Simulation summary

1. TlSbO$_{3}$ [P6$_{3}$22, #182]: HSE06, with r²SCAN's spin-orbit correction calculated bandgap of the photodiode absorber 3.15 eV
2. Zr$_{2}$B$_{2}$N [R$\bar{3}$m, #166]: GGA-PBEsol bulk resistivity at room temperature 11.9 μΩ·cm
3. Pd2CuZn2Al [P4/mmm]: r²SCAN ω$_{p}$,mid/ω$_{p}$,max (principal values) 1, α$_{sol}$ (flat surface) 21 %, visible light transmittance of a film 10 nm thick 56 %, plasmonic quality factor −ε$_{1}$/ε$_{2}$ at 800 nm 3.61, spectral reflectance at 800 nm 91 %, reflectivity difference ΔR between polarisations at λ = 800 nm 2 points
4. ScHf$_{2}$ZrOs$_{4}$ [I4/mmm, #139]: r²SCAN incompressibility 221 GPa
5. PbSnS2 [P21/m]: r²SCAN+rVV10 shear modulus of elasticity 20 GPa, Young's modulus E 51 GPa
6. Mg4Hg2CdGa [I4/mcm]: r²SCAN (remark: with spin-orbit coupling) energy relative to competing phases 41 meV atom⁻¹
7. TiCoB [P-62m], no spin: r²SCAN volume per atom 10.1 Å3/atom
8. gallium antimonate [Cmmm, #65], temperature: 300: r²SCAN lattice thermal conductivity along the c axis at 300 K (BTE, r2SCAN) 44.50 W/mK
9. FeCoNi$_{2}$ [Pmmn, #59]: r²SCAN calculated density 8.90 g/cm3, energy relative to competing phases 42 meV atom⁻¹, energy of cohesion 4.76 eV/atom, electronic density of states at the Fermi level N(E$_{F}$) 0.45 per eV per atom
10. triclinic ferric vanadate: r²SCAN+U shear modulus of elasticity 43 GPa, Young's modulus E 113 GPa
11. scandium niobate [P2$_{1}$/c, #14]: HSE calculated band gap 3.57 eV; vs lab value: ScNbO4 (monoclinic wolframite-type, P2/c): band gap = 4.8 eV (powder, UV-vis diffuse reflectance)
12. RbHf$_{6}$(CN$_{2}$)$_{2}$F$_{21}$ [Fmm2, #42]: r²SCANh, of the electrons alone, at long wavelengths n$_{max}$ − n$_{min}$ 0.195, RI 1.471
13. tetragonal AlGeTaO6 [P42nm, #102]: r²SCAN shear modulus of elasticity 140 GPa, Young's modulus E 353 GPa
14. Ni3ZnAlGe5 [Immm]: r²SCAN calculated density 7.11 g/cm3, energy relative to competing phases 145 meV atom⁻¹, energy of cohesion 3.95 eV/atom, electronic density of states at the Fermi level N(E$_{F}$) 0.31 per eV per atom
15. Rb2Mo2O7 [Cmce]: r²SCAN net magnetic moment μ 0.00 μB per atom
16. CaWB$_{4}$ [Pbam, #55]: r²SCAN incompressibility 206 GPa
17. Cd4SeS3 [P-43m], (331) surface: r²SCAN γ$_{surf}$ 0.56 J m-2
18. Zr$_{3}$C$_{2}$N (01$\bar{1}$2) [P$\bar{3}$m1, #164]: r²SCAN work function Φ 3.05 eV
19. Hf$_{3}$RhO [Cmcm, #63]: GGA-PBEsol formation enthalpy -1.46 eV/atom
20. WFe$_{5}$Al$_{2}$ [R$\bar{3}$m, #166]: revTPSS (remark: the magnetic order is undecided) maximum local moment m$_{max}$ 2.67 μ_B, magnetic polarization J 0.50 T, Fermi-level spin polarization magnitude 92 %, E(lowest non-FM order) − E(FM) 5 meV per magnetic atom
21. Ca$_{3}$Ta$_{4}$Nb$_{2}$O$_{12}$ [Cmm2, #35], temperature: 300: HSE isotropic average of κ$_{l}$ at 300 K in the absence of isotopic disorder (HSE06 Boltzmann transport calculation) 22.04 W/mK, proportion of heat-carrying phonon scattering due to 4-phonon interactions at 300 K (Peierls-Boltzmann equation, HSE06 hybrid functional) 3.6 %, phonon mean-free-path at a normalised accumulated thermal conductivity of 0.5 at 300 K (Peierls–Boltzmann equation, HSE06) 74.0 nm
22. HfZrOs2 [Fm-3m]: r²SCAN net magnetic moment μ 0.00 μB per atom
23. InGa$_{3}$Se$_{4}$ [Pnma, #62], temperature: 300: Boltzmann equation in r²SCAN+rVV10 average κ$_{L}$ at 300 K (BTE, r2SCAN) 5.13 W/mK, κ$_{lat}$ along the lowest-conductivity axis (T = 300 K, r2SCAN+rVV10) 2.56 W/mK, lattice thermal conductivity anisotropy κ$_{max}$/κ$_{min}$ at 300 K (dispersion-corrected r2SCAN) 4, mean relative phonon linewidth at 300 K (dispersion-corrected r2SCAN) 0.8 %, wave-like tunneling fraction of the lattice thermal conductivity at 300 K from the Boltzmann transport equation with r2SCAN 2.00 %
24. Au$_{3}$ScO$_{6}$ [C2/m, #12]: HSE calculated smallest valence-to-conduction band separation at the same k-point 2.46 eV
25. InSbSe [Pnma, #62]: r²SCAN+rVV10 shear modulus of elasticity 18 GPa, Young's modulus E 45 GPa
26. Cd$_{5}$GeAs$_{2}$S$_{4}$ [P$\bar{4}$m2, #115]: r²SCAN incompressibility 60 GPa
27. TiV$_{2}$O$_{6}$ [P4$_{2}$/mnm, #136]: r²SCAN (remark: the magnetic order is undecided) net magnetic moment μ 0.22 μB per atom
28. Cs$_{3}$Cu$_{5}$O$_{4}$ [C2/m, #12]: GGA-PBEsol incompressibility 22 GPa
29. Ni$_{4}$SiB (210) [Pnma, #62], spin polarization neglected: r²SCAN γ$_{surf}$ 2.13 J m-2
30. Nb$_{3}$VB$_{8}$ [P6/mmm, #191]: r²SCAN calculated density 6.49 g/cm3, energy relative to competing phases 12 meV atom⁻¹, energy of cohesion 6.87 eV/atom, electronic density of states at the Fermi level N(E$_{F}$) 0.36 per eV per atom
31. CoTiTa$_{2}$O$_{8}$ [Immm, #71]: r²SCAN+U incompressibility 212 GPa
32. Si$_{2}$O$_{3}$Br$_{2}$ [R3, #146]: r²SCAN calculated density 2.97 g/cm3, energy relative to competing phases 27 meV atom⁻¹, energy of cohesion 5.17 eV/atom